Relaxed structures from a DFT study of Fe on Y's site in YOF (R-3m)

They can include metastable forms and reference structures, such as a clean host or a free molecule. Learned potentials proposed many of the starting structures, and made any amorphous part.

A periodic cell (F22FeO22Y21, charge -1, atomic moments summing to 3.9 μB), relaxed in r2SCAN with forces of up to 0.18 eV/Å left:
66
Lattice="7.5924 -6.5752 0 -7.5924 -2.1917 6.2998 -1.8981 -7.6711 -6.2998" pbc="T T T"
F 0.009 -8.783 -5.626
Y 3.799 -13.15 -4.581
Y -1.893 -9.875 -4.588
Y 1.916 -9.862 -4.562
O -1.908 -7.679 -4.063
O 3.809 -10.987 -4.007
O 0.002 -10.94 -3.993
O 1.927 -7.689 -4.044
O 0.013 -13.136 -2.276
O -5.709 -9.87 -2.307
O 1.932 -9.877 -2.319
O -1.889 -9.825 -2.276
O 5.69 -9.844 -2.322
O -3.75 -6.59 -2.256
O 0.091 -6.538 -2.336
Fe -2.313 -7.917 -2.112
Y 5.683 -7.671 -1.751
Y -3.799 -10.958 -1.747
Y 3.837 -10.974 -1.723
Y 0.016 -10.905 -1.722
Y -5.687 -7.67 -1.722
Y 1.862 -7.669 -1.741
Y -0.026 -4.439 -1.735
F -5.696 -12.047 -0.698
F -1.901 -12.035 -0.716
F 1.913 -12.044 -0.69
F -7.587 -8.769 -0.691
F -3.856 -8.808 -0.665
F 3.797 -8.78 -0.683
F 1.924 -5.462 -0.662
F -0.021 -2.177 -0.679
F 0.15 -8.833 -0.621
F -1.895 -5.303 -0.612
F -1.89 -14.235 0.664
F -3.779 -10.999 0.675
F -0.011 -11 0.688
F -5.709 -7.653 0.691
F -1.903 -7.661 0.748
F 5.668 -7.679 0.672
F 1.947 -7.63 0.71
F -3.84 -4.369 0.721
F 0.057 -4.367 0.703
F 3.806 -4.372 0.688
Y -1.895 -12.056 1.729
Y -3.778 -8.751 1.712
Y 3.79 -8.763 1.736
Y -0.027 -8.738 1.692
Y -5.715 -5.47 1.745
Y -1.901 -5.505 1.698
Y -7.58 -8.771 1.78
Y 1.911 -5.466 1.75
O -1.899 -9.865 2.279
O 1.869 -9.845 2.288
O -7.608 -6.566 2.282
O -3.818 -6.561 2.297
O 0.021 -6.555 2.296
O 3.816 -6.553 2.313
O -1.887 -3.292 2.285
O -3.795 -8.761 4.002
O -0.019 -8.752 4.007
O -5.711 -5.472 4.015
O -1.901 -5.487 4.006
Y -3.811 -6.573 4.555
Y 0.007 -6.565 4.56
Y -5.718 -3.28 4.555
F -1.908 -7.662 5.627

A periodic cell (F22FeO22Y21, charge -2, atomic moments summing to 3 μB), relaxed in r2SCAN with forces of up to 0.12 eV/Å left:
66
Lattice="7.5924 -6.5752 0 -7.5924 -2.1917 6.2998 -1.8981 -7.6711 -6.2998" pbc="T T T"
F 0.101 -8.851 -5.657
Y -1.892 -9.855 -4.552
Y 1.919 -9.869 -4.554
Y 3.82 -13.176 -4.526
O -1.886 -7.677 -4.464
O 0.019 -10.961 -3.991
O 3.807 -10.984 -3.998
O 1.918 -7.67 -4.014
O 0.011 -13.142 -2.258
O -5.727 -9.88 -2.317
O 1.919 -9.877 -2.32
O -1.895 -9.815 -2.31
O 5.684 -9.839 -2.297
O -3.785 -6.597 -2.259
O -0.009 -6.603 -2.277
Fe -1.91 -7.643 -2.249
Y -3.767 -10.899 -1.751
Y 3.819 -11.012 -1.73
Y -0.02 -10.893 -1.737
Y -5.641 -7.674 -1.717
Y 1.851 -7.687 -1.737
Y 5.68 -7.671 -1.714
Y -0.043 -4.445 -1.714
F -5.636 -12.06 -0.711
F -1.911 -11.981 -0.728
F 1.906 -12.032 -0.676
F -7.583 -8.784 -0.668
F 3.743 -8.81 -0.695
F 1.887 -5.484 -0.684
F -0.028 -2.188 -0.674
F -3.966 -8.871 -0.588
F 0.164 -8.862 -0.585
F -1.906 -5.296 -0.588
F -1.864 -14.118 0.638
F -3.771 -11.013 0.726
F -0.024 -11.03 0.71
F 5.579 -7.723 0.651
F -5.732 -7.621 0.717
F 1.939 -7.629 0.717
F -3.849 -4.384 0.74
F 0.054 -4.377 0.718
F 3.788 -4.388 0.688
F -1.906 -7.66 0.79
Y -3.781 -8.752 1.722
Y 3.777 -8.773 1.741
Y -0.034 -8.742 1.715
Y -1.899 -5.499 1.724
Y -1.9 -12.06 1.758
Y -7.6 -8.773 1.764
Y -5.723 -5.477 1.765
Y 1.916 -5.471 1.772
O -1.901 -9.861 2.306
O 1.85 -9.858 2.298
O -7.599 -6.575 2.341
O -3.82 -6.563 2.321
O 0.024 -6.562 2.309
O 3.797 -6.573 2.32
O -1.908 -3.297 2.288
O -3.794 -8.764 4.03
O -0.018 -8.752 4.024
O -5.703 -5.475 4.041
O -1.885 -5.49 4.007
Y -3.795 -6.567 4.577
Y 0.011 -6.559 4.583
Y -5.713 -3.283 4.579
F -1.896 -7.656 5.644

A periodic cell (F44FeO44Y43, charge -1, atomic moments summing to 3.9 μB), relaxed in r2SCAN:
132
Lattice="-1.8981 -1.0959 12.5995 -11.3886 2.1917 -6.2998 3.7962 -10.9587 -6.2998" pbc="T T T"
O -7.589 -8.771 -10.518
O -5.781 -7.74 -8.592
O -7.588 -4.385 -8.607
Fe -7.655 -8.763 -8.405
Y -3.858 -8.782 -8.019
Y -5.732 -5.545 -8.018
F -1.91 -9.875 -6.974
F -3.824 -6.595 -6.991
F -9.469 -3.306 -6.97
F -7.59 -6.411 -6.893
F -0.004 -8.772 -5.609
F -3.756 -8.735 -5.57
F -9.538 -5.472 -5.571
F -5.645 -5.476 -5.572
F -1.904 -5.488 -5.605
F -7.589 -2.194 -5.598
F -9.439 1.065 -5.633
F -7.594 -8.769 -5.524
Y -5.71 -9.85 -4.582
Y 1.909 -9.877 -4.585
Y -7.59 -6.603 -4.579
Y -5.688 -3.3 -4.557
Y -7.585 -0.007 -4.563
Y -1.894 -9.867 -4.546
Y -3.783 -6.579 -4.545
Y 0.01 -6.587 -4.539
Y -9.487 -3.288 -4.544
O -5.675 -7.664 -3.985
O -1.876 -7.674 -3.978
O 1.898 -7.698 -3.99
O -7.592 -4.388 -4.003
O -3.78 -4.382 -3.982
O -9.497 -1.091 -3.996
O -5.681 -1.106 -4.005
O -5.686 -9.866 -2.279
O -1.878 -9.875 -2.275
O 2.017 -9.934 -2.272
O -7.589 -6.578 -2.279
O -3.78 -6.579 -2.272
O 0.024 -6.595 -2.263
O -9.491 -3.27 -2.279
O -5.695 -3.296 -2.287
O -1.884 -3.293 -2.277
O -7.575 -0.011 -2.312
O -3.793 -0.003 -2.282
O -11.373 0.112 -2.285
Y -9.488 -7.669 -1.728
Y -5.689 -7.675 -1.725
Y -1.879 -7.684 -1.712
Y 1.947 -7.718 -1.711
Y -7.597 -4.38 -1.733
Y -3.789 -4.386 -1.719
Y 0.012 -4.403 -1.714
Y -5.693 -1.101 -1.731
Y -1.889 -1.099 -1.733
Y -9.503 -1.038 -1.721
F -7.588 -8.77 -0.68
F -3.785 -8.773 -0.672
F 0.04 -8.798 -0.699
F -9.493 -5.456 -0.692
F -5.687 -5.479 -0.675
F -1.889 -5.485 -0.668
F -7.586 -2.182 -0.675
F -3.809 -2.208 -0.693
F 0.009 -2.197 -0.681
F -9.336 1.007 -0.593
F -0.031 -10.927 0.727
F -5.686 -7.672 0.693
F -1.882 -7.68 0.697
F -9.491 -7.62 0.663
F -7.593 -4.394 0.692
F -3.786 -4.386 0.703
F 0.007 -4.393 0.695
F -9.5 -1.143 0.724
F -5.68 -1.099 0.703
F -1.944 -1.127 0.662
Y -7.598 -8.779 1.735
Y -9.486 -5.49 1.741
Y -7.592 -2.194 1.74
Y -3.795 -2.197 1.74
Y 0.004 -2.184 1.731
Y -3.803 -8.772 1.756
Y -0.008 -8.764 1.757
Y -5.698 -5.491 1.751
Y -1.898 -5.475 1.76
Y -11.384 -2.201 1.752
O -5.697 -9.863 2.303
O -1.914 -9.861 2.317
O 1.882 -9.854 2.312
O -7.59 -6.593 2.306
O -3.792 -6.579 2.306
O -0.01 -6.564 2.319
O -9.483 -3.3 2.307
O -5.699 -3.304 2.294
O -1.882 -3.283 2.308
O -11.382 -0.022 2.311
O -7.588 -0.003 2.298
O -3.776 0.006 2.313
O -3.814 -8.767 4.029
O -0.012 -8.761 4.027
O -5.704 -5.498 4.023
O -1.902 -5.463 4.03
O -11.38 -2.207 4.025
O -7.582 -2.202 4.013
O -3.809 -2.207 3.99
Y -1.917 -9.861 4.58
Y -3.8 -6.573 4.581
Y -0.004 -6.559 4.58
Y -9.479 -3.303 4.577
Y -5.693 -3.306 4.573
Y -1.874 -3.231 4.581
Y -11.379 -0.002 4.574
Y -7.579 -0.004 4.569
Y -3.743 -0.026 4.584
F -0.001 -10.962 5.618
F -1.903 -7.668 5.633
F -7.6 -4.404 5.624
F -3.793 -4.376 5.627
F 0.002 -4.35 5.604
F -9.462 -1.113 5.607
F -5.677 -1.11 5.624
F -2.049 -1.189 5.704
F 0.002 -6.574 6.998
F -5.692 -3.301 6.993
F -1.879 -3.339 7.027
F -7.586 -0.003 6.995
Y -3.783 -4.388 8.048
Y -5.686 -1.098 8.042
Y -1.87 -1.085 8.021
O -1.895 -5.504 8.618
O -3.79 -2.196 8.595
O -1.89 -1.097 10.317

A periodic cell (F44FeO44Y43, charge +1, atomic moments summing to 3.8 μB), relaxed in r2SCAN with forces of up to 0.11 eV/Å left:
132
Lattice="-1.8981 -1.0959 12.5995 -11.3886 2.1917 -6.2998 3.7962 -10.9587 -6.2998" pbc="T T T"
O -7.583 -8.776 -10.394
Fe -7.581 -8.777 -8.645
O -5.965 -7.842 -8.622
O -7.582 -4.375 -8.65
Y -3.796 -8.828 -8.019
Y -5.736 -5.478 -8.019
F -3.912 -6.656 -7.116
F -1.914 -9.885 -7.008
F -9.446 -3.311 -6.998
F -7.578 -6.369 -6.913
F -1.942 -5.513 -5.672
F -7.58 -8.774 -5.605
F -0.003 -8.787 -5.645
F -3.731 -8.724 -5.604
F -9.547 -5.468 -5.6
F -5.61 -5.467 -5.606
F -7.596 -2.176 -5.605
F -9.514 1.108 -5.601
Y 1.832 -9.827 -4.672
Y -1.904 -9.868 -4.561
Y -5.707 -9.847 -4.617
Y -7.573 -6.609 -4.611
Y -3.778 -6.576 -4.568
Y 0.003 -6.579 -4.572
Y -9.464 -3.314 -4.553
Y -5.674 -3.301 -4.57
Y -7.573 -0.017 -4.581
O -5.668 -7.671 -4.024
O -1.859 -7.677 -4.006
O 1.896 -7.717 -4.009
O -7.574 -4.4 -4.027
O -3.766 -4.38 -4.004
O -9.52 -1.098 -3.985
O -5.674 -1.104 -4.026
O 2.2 -10.024 -2.322
O -5.683 -9.861 -2.31
O -1.884 -9.888 -2.295
O -7.571 -6.587 -2.3
O -3.761 -6.584 -2.31
O 0.041 -6.589 -2.288
O -9.458 -3.287 -2.278
O -5.673 -3.297 -2.296
O -1.867 -3.288 -2.307
O -7.555 -0.025 -2.344
O -3.771 -0.004 -2.307
O -11.374 0.302 -2.324
Y -9.471 -7.67 -1.772
Y -5.664 -7.671 -1.769
Y 0.014 -4.406 -1.764
Y -5.659 -1.112 -1.753
Y -1.871 -1.101 -1.783
Y -1.865 -7.686 -1.747
Y 1.965 -7.668 -1.722
Y -7.568 -4.4 -1.749
Y -3.767 -4.39 -1.746
Y -9.437 -1.07 -1.716
F 0.136 -8.847 -0.819
F -7.568 -8.776 -0.694
F -3.776 -8.765 -0.688
F -9.485 -5.507 -0.689
F -5.657 -5.486 -0.686
F -1.883 -5.487 -0.686
F -7.557 -2.176 -0.695
F -3.754 -2.191 -0.692
F 0.024 -2.208 -0.697
F -9.297 0.984 -0.621
F -0.03 -10.907 0.692
F -9.47 -7.72 0.69
F -5.681 -7.675 0.669
F -1.826 -7.702 0.651
F -7.583 -4.415 0.679
F -3.763 -4.369 0.705
F 0.027 -4.401 0.663
F -9.499 -1.18 0.679
F -5.641 -1.091 0.696
F -1.845 -1.08 0.686
Y -7.5 -8.731 1.633
Y 0.02 -2.292 1.64
Y -3.777 -8.779 1.73
Y 0.016 -8.771 1.736
Y -9.472 -5.483 1.71
Y -5.673 -5.474 1.731
Y -1.885 -5.495 1.738
Y -11.378 -2.2 1.721
Y -7.588 -2.192 1.722
Y -3.785 -2.198 1.716
O -1.905 -9.863 2.286
O 1.908 -9.863 2.28
O -5.713 -9.839 2.31
O -7.563 -6.626 2.309
O -3.777 -6.593 2.27
O 0.004 -6.56 2.306
O -9.473 -3.307 2.281
O -5.689 -3.296 2.27
O -1.836 -3.287 2.31
O -11.37 -0.016 2.273
O -7.591 -0.002 2.262
O -3.743 0.031 2.317
O -3.8 -8.782 4.009
O 0.007 -8.766 3.991
O -5.697 -5.487 4.006
O -1.91 -5.475 4.013
O -11.383 -2.205 3.98
O -7.588 -2.188 4
O -3.809 -2.215 3.952
Y -1.899 -9.863 4.537
Y -9.483 -3.284 4.546
Y -11.371 -0.003 4.524
Y -7.591 0.005 4.544
Y -3.797 -6.587 4.55
Y 0.008 -6.567 4.554
Y -5.704 -3.302 4.551
Y -1.923 -3.259 4.579
Y -3.774 -0.061 4.582
F 0.008 -4.272 5.488
F 0.012 -10.953 5.601
F -1.884 -7.677 5.61
F -7.619 -4.406 5.591
F -3.783 -4.362 5.595
F -9.508 -1.092 5.606
F -5.659 -1.109 5.598
F -2.067 -1.206 5.673
F 0.022 -6.554 6.961
F -1.86 -3.355 6.992
F -5.699 -3.304 6.959
F -7.605 -0.005 6.976
Y -3.784 -4.384 8.016
Y -5.678 -1.102 8.017
Y -1.855 -1.084 7.98
O -1.903 -5.516 8.569
O -3.777 -2.193 8.553
O -1.876 -1.098 10.293

A periodic cell (F44FeO44Y43, charge -3, atomic moments summing to 2.1 μB), relaxed in r2SCAN:
132
Lattice="-1.8981 -1.0959 12.5995 -11.3886 2.1917 -6.2998 3.7962 -10.9587 -6.2998" pbc="T T T"
O -7.596 -8.89 -10.665
Fe -7.595 -7.913 -8.79
O -5.662 -7.672 -8.565
O -7.593 -4.294 -8.603
Y -5.779 -5.524 -8.061
Y -3.86 -8.782 -8.032
F -1.912 -9.879 -6.985
F -3.788 -6.57 -6.973
F -9.48 -3.285 -6.971
F -7.592 -6.275 -6.763
F -9.393 1.028 -5.682
F -0.024 -8.766 -5.626
F -3.761 -8.727 -5.58
F -9.588 -5.46 -5.561
F -5.606 -5.456 -5.559
F -1.902 -5.471 -5.6
F -7.568 -2.205 -5.627
F -7.595 -8.755 -5.454
Y -1.88 -9.867 -4.557
Y -5.718 -9.848 -4.61
Y -7.598 -6.61 -4.559
Y -3.789 -6.573 -4.555
Y -9.493 -3.299 -4.563
Y -5.693 -3.305 -4.575
Y -7.588 0.002 -4.581
Y 1.968 -9.859 -4.542
Y -0.001 -6.579 -4.546
O -5.671 -7.658 -3.982
O -1.889 -7.673 -3.987
O 1.851 -7.624 -4.036
O -7.599 -4.392 -4.014
O -3.773 -4.371 -3.984
O -9.44 -1.123 -4.047
O -5.672 -1.108 -4.023
O -11.395 -0.208 -2.37
O -5.691 -9.864 -2.296
O -1.894 -9.869 -2.288
O 1.861 -9.872 -2.259
O -7.6 -6.58 -2.271
O -3.784 -6.577 -2.275
O 0.003 -6.578 -2.268
O -9.501 -3.283 -2.297
O -5.709 -3.298 -2.307
O -1.892 -3.287 -2.278
O -7.571 -0.013 -2.331
O -3.798 -0.001 -2.29
Y 1.983 -7.72 -1.753
Y -5.707 -1.099 -1.754
Y -9.507 -7.672 -1.736
Y -5.694 -7.678 -1.726
Y -1.872 -7.682 -1.725
Y -7.613 -4.379 -1.742
Y -3.798 -4.384 -1.734
Y 0.012 -4.402 -1.722
Y -9.524 -1.051 -1.748
Y -1.888 -1.093 -1.727
F -7.593 -8.774 -0.704
F -3.792 -8.775 -0.686
F -0.02 -8.772 -0.673
F -5.702 -5.475 -0.701
F -1.903 -5.481 -0.676
F -9.508 -5.445 -0.711
F -7.585 -2.185 -0.696
F -3.847 -2.221 -0.729
F 0.001 -2.203 -0.704
F -9.328 0.988 -0.606
F -9.493 -7.597 0.596
F -2.002 -1.16 0.614
F -0.042 -10.923 0.725
F -5.68 -7.665 0.669
F -1.914 -7.673 0.695
F -7.602 -4.368 0.653
F -3.816 -4.401 0.663
F -0.008 -4.416 0.681
F -9.503 -1.141 0.707
F -5.7 -1.096 0.672
Y -0.022 -8.756 1.745
Y -5.701 -5.48 1.734
Y -11.382 -2.206 1.741
Y -7.606 -2.194 1.718
Y -3.809 -2.186 1.724
Y -0.002 -2.247 1.748
Y -7.673 -8.759 1.752
Y -3.831 -8.775 1.754
Y -9.496 -5.528 1.759
Y -1.921 -5.478 1.756
O -5.695 -9.875 2.286
O -1.928 -9.861 2.309
O 1.862 -9.849 2.309
O -3.805 -6.583 2.297
O -0.034 -6.562 2.317
O -7.554 -6.518 2.254
O -9.485 -3.285 2.285
O -5.715 -3.295 2.269
O -1.958 -3.313 2.258
O -11.384 -0.025 2.298
O -7.591 0.003 2.276
O -3.803 -0.013 2.29
O -3.811 -8.767 4.023
O -0.027 -8.758 4.021
O -5.696 -5.478 4.008
O -1.922 -5.477 4.025
O -11.384 -2.197 4.022
O -7.573 -2.189 3.99
O -3.825 -2.211 3.977
Y -7.58 0.002 4.542
Y -1.921 -9.861 4.579
Y -3.824 -6.574 4.573
Y -0.016 -6.554 4.577
Y -9.478 -3.274 4.561
Y -5.692 -3.303 4.551
Y -1.876 -3.246 4.562
Y -11.387 0.002 4.571
Y -3.74 -0.02 4.567
F -0.004 -10.96 5.595
F -1.916 -7.667 5.627
F -7.587 -4.379 5.617
F -3.811 -4.383 5.635
F -9.432 -1.108 5.58
F -5.69 -1.109 5.622
F -0.005 -4.42 5.657
F -2.072 -1.212 5.703
F -0.012 -6.577 6.99
F -5.69 -3.296 6.988
F -1.887 -3.343 7.025
F -7.578 0.002 6.976
Y -3.782 -4.376 8.045
Y -5.686 -1.093 8.034
Y -1.869 -1.083 7.993
O -1.899 -5.491 8.616
O -3.794 -2.19 8.588
O -1.893 -1.097 10.3

A periodic cell (F44FeO44Y43, charge -2, atomic moments summing to 3.1 μB), relaxed in r2SCAN:
132
Lattice="-1.8981 -1.0959 12.5995 -11.3886 2.1917 -6.2998 3.7962 -10.9587 -6.2998" pbc="T T T"
O -7.54 -8.744 -10.544
O -5.511 -7.576 -8.655
O -7.603 -4.371 -8.618
Y -3.84 -8.77 -8.034
Y -5.716 -5.534 -8.033
F -1.895 -9.882 -6.983
F -9.474 -3.302 -6.972
F -3.749 -6.545 -6.928
F -7.579 -6.395 -6.9
F -9.435 1.055 -5.652
F -0.007 -8.768 -5.621
F -3.755 -8.728 -5.584
F -9.54 -5.475 -5.578
F -5.638 -5.465 -5.577
F -1.868 -5.47 -5.586
F -7.593 -2.197 -5.611
F -7.604 -8.774 -5.458
Y -1.906 -9.866 -4.564
Y 1.908 -9.905 -4.584
Y -5.718 -9.847 -4.602
Y -7.59 -6.605 -4.596
Y -3.776 -6.572 -4.55
Y -9.496 -3.282 -4.554
Y -5.688 -3.303 -4.567
Y -7.584 -0.013 -4.579
Y 0.016 -6.596 -4.54
O -5.665 -7.657 -3.994
O -1.877 -7.673 -3.985
O 1.901 -7.697 -4.008
O -7.596 -4.386 -4.019
O -3.778 -4.378 -3.986
O -9.502 -1.088 -4.015
O -5.674 -1.113 -4.02
O -5.687 -9.865 -2.294
O -1.895 -9.878 -2.289
O 1.903 -9.874 -2.287
O -7.593 -6.576 -2.292
O -3.779 -6.58 -2.271
O 0.021 -6.596 -2.264
O -9.491 -3.274 -2.295
O -5.698 -3.296 -2.298
O -1.888 -3.297 -2.28
O -11.386 0.004 -2.3
O -7.57 -0.025 -2.329
O -3.791 -0.007 -2.295
Y -7.601 -4.381 -1.751
Y -9.488 -7.665 -1.722
Y -5.695 -7.675 -1.737
Y -1.876 -7.694 -1.722
Y 1.948 -7.721 -1.717
Y -3.794 -4.389 -1.727
Y 0.012 -4.405 -1.717
Y -5.695 -1.099 -1.745
Y -1.894 -1.102 -1.741
Y -9.498 -1.041 -1.733
F -7.577 -8.765 -0.695
F -3.796 -8.774 -0.681
F 0.009 -8.788 -0.685
F -9.5 -5.451 -0.709
F -5.699 -5.479 -0.697
F -1.893 -5.49 -0.677
F -7.595 -2.181 -0.697
F -3.814 -2.212 -0.706
F 0.002 -2.2 -0.69
F -9.318 1.006 -0.61
F -9.497 -7.614 0.646
F -1.951 -1.127 0.634
F -0.056 -10.917 0.729
F -5.687 -7.658 0.685
F -1.897 -7.683 0.689
F -7.602 -4.371 0.654
F -3.806 -4.397 0.677
F 0.004 -4.398 0.68
F -9.508 -1.141 0.708
F -5.7 -1.109 0.674
Y -3.804 -8.778 1.745
Y -0.013 -8.768 1.748
Y -9.495 -5.486 1.728
Y -5.71 -5.484 1.736
Y -1.908 -5.488 1.745
Y -11.391 -2.203 1.745
Y -7.597 -2.196 1.721
Y -3.794 -2.194 1.738
Y -0.02 -2.175 1.711
Y -7.57 -8.761 1.768
O -5.654 -9.905 2.257
O -1.918 -9.862 2.313
O 1.869 -9.85 2.317
O -3.802 -6.581 2.294
O -0.013 -6.568 2.306
O -7.61 -6.533 2.262
O -9.49 -3.292 2.292
O -5.714 -3.303 2.272
O -1.912 -3.326 2.262
O -11.386 -0.032 2.313
O -7.598 -0.004 2.278
O -3.833 -0.001 2.267
O -3.799 -8.762 4.022
O -0.017 -8.758 4.024
O -5.698 -5.489 4.008
O -1.911 -5.475 4.015
O -11.381 -2.208 4.025
O -7.593 -2.198 3.994
O -3.862 -2.242 3.983
Fe -0.681 -0.396 4.024
Y -1.914 -3.236 4.547
Y -3.755 -0.056 4.55
Y -1.915 -9.863 4.574
Y -3.805 -6.574 4.572
Y -0.011 -6.551 4.567
Y -9.482 -3.305 4.561
Y -5.718 -3.312 4.559
Y -11.377 0 4.576
Y -7.583 -0.006 4.552
F -0.008 -10.963 5.607
F -1.902 -7.668 5.628
F -7.605 -4.384 5.624
F -3.802 -4.388 5.62
F 0 -4.368 5.597
F -9.459 -1.113 5.593
F -5.686 -1.121 5.611
F -2.106 -1.232 5.807
F -0.008 -6.572 6.986
F -1.881 -3.383 7.026
F -5.684 -3.307 6.987
F -7.561 -0.017 6.965
Y -3.774 -4.393 8.044
Y -5.685 -1.099 8.03
Y -1.867 -1.081 8.046
O -1.887 -5.512 8.629
O -3.787 -2.202 8.592
O -1.894 -1.096 10.33

A periodic cell (F44FeO44Y43, atomic moments summing to 4.8 μB), relaxed in r2SCAN:
132
Lattice="-1.8981 -1.0959 12.5995 -11.3886 2.1917 -6.2998 3.7962 -10.9587 -6.2998" pbc="T T T"
O -7.585 -8.77 -10.48
O -5.903 -7.804 -8.592
O -7.584 -4.386 -8.625
Fe -7.586 -8.772 -8.536
Y -3.834 -8.802 -8.016
Y -5.737 -5.516 -8.016
F -1.914 -9.878 -6.991
F -3.869 -6.624 -7.049
F -9.458 -3.312 -6.986
F -7.585 -6.407 -6.901
F -7.584 -8.772 -5.554
F -0.001 -8.779 -5.628
F -3.745 -8.731 -5.585
F -9.538 -5.468 -5.585
F -5.635 -5.471 -5.587
F -1.924 -5.499 -5.637
F -7.601 -2.18 -5.597
F -9.452 1.075 -5.635
Y -5.709 -9.85 -4.593
Y -1.893 -9.867 -4.552
Y 1.886 -9.859 -4.629
Y -7.583 -6.607 -4.591
Y -3.783 -6.578 -4.555
Y 0.008 -6.588 -4.553
Y -5.684 -3.301 -4.562
Y -7.582 -0.007 -4.571
Y -9.481 -3.296 -4.549
O -5.671 -7.666 -4.002
O -1.87 -7.675 -3.994
O 1.9 -7.711 -3.998
O -7.587 -4.391 -4.013
O -3.776 -4.381 -3.993
O -9.519 -1.084 -3.982
O -5.68 -1.104 -4.016
O 2.121 -9.993 -2.294
O -5.682 -9.863 -2.29
O -1.874 -9.881 -2.284
O -7.579 -6.581 -2.287
O -3.769 -6.581 -2.287
O 0.035 -6.599 -2.275
O -9.476 -3.27 -2.282
O -5.687 -3.296 -2.291
O -1.876 -3.292 -2.289
O -7.568 -0.014 -2.326
O -3.785 -0.003 -2.294
O -11.381 0.249 -2.289
Y -9.483 -7.666 -1.752
Y -1.882 -1.1 -1.759
Y -5.676 -7.671 -1.747
Y -1.87 -7.686 -1.73
Y 1.957 -7.706 -1.717
Y -7.586 -4.388 -1.743
Y -3.779 -4.388 -1.733
Y 0.015 -4.41 -1.739
Y -5.678 -1.105 -1.743
Y -9.477 -1.046 -1.717
F -7.581 -8.773 -0.687
F -3.777 -8.773 -0.682
F 0.085 -8.82 -0.747
F -9.488 -5.468 -0.697
F -5.672 -5.478 -0.678
F -1.882 -5.487 -0.678
F -7.578 -2.174 -0.682
F -3.793 -2.205 -0.697
F 0.015 -2.197 -0.689
F -9.32 0.999 -0.602
F -0.032 -10.921 0.713
F -5.682 -7.674 0.679
F -1.859 -7.688 0.676
F -9.481 -7.645 0.66
F -7.587 -4.408 0.69
F -3.767 -4.377 0.707
F 0.016 -4.392 0.676
F -9.498 -1.154 0.708
F -5.66 -1.096 0.701
F -1.915 -1.117 0.66
Y -7.564 -8.763 1.673
Y -3.794 -8.773 1.746
Y 0.004 -8.767 1.745
Y -9.478 -5.488 1.727
Y -5.688 -5.487 1.745
Y -11.38 -2.2 1.741
Y -7.59 -2.195 1.734
Y -3.788 -2.196 1.73
Y 0.012 -2.218 1.676
Y -1.888 -5.479 1.752
O -1.911 -9.86 2.301
O 1.893 -9.857 2.295
O -5.716 -9.844 2.314
O -7.577 -6.621 2.312
O -3.785 -6.583 2.289
O -0.004 -6.561 2.309
O -9.478 -3.305 2.293
O -5.69 -3.302 2.281
O -1.85 -3.277 2.316
O -11.378 -0.018 2.293
O -7.585 -0.002 2.283
O -3.755 0.018 2.315
O -3.812 -8.774 4.02
O -0.005 -8.76 4.011
O -5.705 -5.494 4.017
O -1.907 -5.465 4.022
O -11.382 -2.208 4.004
O -7.581 -2.199 4.006
O -3.807 -2.206 3.974
Y -11.372 -0.005 4.546
Y -1.91 -9.861 4.559
Y -3.8 -6.578 4.566
Y 0.003 -6.56 4.565
Y -9.482 -3.295 4.56
Y -5.698 -3.304 4.561
Y -1.897 -3.239 4.583
Y -7.58 -0.002 4.556
Y -3.744 -0.037 4.582
F 0.006 -4.299 5.54
F 0.006 -10.961 5.607
F -1.897 -7.671 5.62
F -7.613 -4.406 5.61
F -3.787 -4.367 5.61
F -9.47 -1.11 5.6
F -5.67 -1.107 5.613
F -2.052 -1.195 5.697
F 0.011 -6.561 6.975
F -1.872 -3.351 7.009
F -5.697 -3.303 6.976
F -7.601 0.001 6.993
Y -3.784 -4.387 8.035
Y -5.683 -1.099 8.03
Y -1.863 -1.083 8.004
O -1.899 -5.513 8.594
O -3.785 -2.196 8.574
O -1.884 -1.096 10.307
